Computed values

orthorhombic KAlF₄ in #38 | DFT (r2SCAN) | static dielectric constant κ 5
TaPtIn in F-43m | DFT (r2SCAN) | static dielectric constant κ 26
rhombohedral NaGaO₂ in #166 | DFT (r2SCAN) | static dielectric constant κ 10
orthorhombic KLi₂AlF₆ in #44 | r2SCAN+rVV10 | static dielectric constant κ 6
As3PS6 in P1 | r2SCAN+D4 | static dielectric constant κ 8
cubic AlPO₄ in #218 | r2SCAN+rVV10 | static dielectric constant κ 3; vs observed: AlPO4 (phase not stated): static permittivity = 3 (microwave dielectric ceramic)
monoclinic PbC₄O₄ in #12 | r2SCAN+rVV10 | static dielectric constant κ 22
monoclinic RbSbP₂S₆ in #4 | r2SCAN+rVV10 | static dielectric constant κ 18
Na4OI2 in I4/mmm | DFT (r2SCAN) | static dielectric constant κ 7
α-ZrNCl in Pmmn | r2SCAN+rVV10 | static dielectric constant κ 16
orthorhombic SrMgH₄ in #36 | hybrid DFT (HSE06) | static dielectric constant κ 13
SrClF in Pnma | DFT (r2SCAN) | static dielectric constant κ 10; vs observed: SrClF (P4/nmm): static permittivity = 8.2 (in the basal plane)
orthorhombic RbHgScSe₃ in #63 | r2SCAN+rVV10 | static dielectric constant κ 24